1. Be2SeTe [I-42d]: r2SCAN volume 19.9 Å³ per atom
2. Nb₄Rh₄As₃P [Pm, No. 6]: PET-MAD-S 1.6 (machine-learned potential) volume 15.1 Å³ per atom
3. Y₂Au₃Si [Pmm2, No. 25]: r2SCAN volume 20.9 Å³ per atom
4. Ti6ZnSn [P4/mmm]: r2SCAN volume 17.0 Å³ per atom
5. Cs2CoSe2F [P-3m1]: PET-OMat-S (machine-learned potential) volume 25.2 Å³ per atom
6. Zr₃CAs [Cmcm, No. 63]: PBEsol volume 16.8 Å³ per atom
7. CaGaAl₂ [Pnma, No. 62]: PET-OMAD-S (machine-learned potential) volume 21.2 Å³ per atom
8. WTiO₄ [I4₁md, No. 109]: r2SCAN volume 10.9 Å³ per atom
9. Na3LiC4N4 [Pm]: PBEsol volume 24.0 Å³ per atom
10. CaNiO [P4₂/mmc, No. 131]: PBEsol volume 14.1 Å³ per atom
11. Sc₂Ru₃Al [Cmmm, No. 65]: r²SCAN+SOC volume 15.3 Å³ per atom
12. ZnSnBiSb [Cc, No. 9]: r2SCAN volume 33.1 Å³ per atom
13. LaLuO₃ [P3m1, No. 156]: AM05 volume 14.4 Å³ per atom
14. Zn₂SnGeN₄ [Pmn2₁, No. 31]: PET-OMAD-S (machine-learned potential) volume 12.3 Å³ per atom
15. NiSb₂ [Pa3̄, No. 205]: r²SCAN+rVV10 volume 20.3 Å³ per atom; vs measured: NiSb2 (Pnnm): volume = 20.95 Å³/atom (diffraction)
16. TiRuO₃ [P2₁/m, No. 11]: r2SCAN volume 11.6 Å³ per atom
17. MgPd2Zn [P4/mmm]: SG4 volume 14.5 Å³ per atom
18. GaSi₃C₃N [Pm, No. 6]: PBEsol volume 10.5 Å³ per atom
19. body-centered cubic Ag: r2SCAN volume 17.5 Å³ per atom; vs measured: Ag (Fm-3m): volume = 17.06 Å³/atom (diffraction)
20. Cs₂CuMnI₂Cl₄ [Fmmm, No. 69]: PBEsol volume 30.1 Å³ per atom
21. RuCu₅ [Pm, No. 6]: r2SCAN volume 11.9 Å³ per atom
22. CaLa₂Pt₂ [P4/mbm, No. 127]: MACE-MPA-0 (machine-learned potential) volume 26.7 Å³ per atom
23. Ba2Ag2HfS5 [P-1]: PET-OMat-S+D3(BJ) (machine-learned potential) volume 23.3 Å³ per atom
24. CoIrCu4In6 [C2/m]: PET-OMat-S (machine-learned potential) volume 16.8 Å³ per atom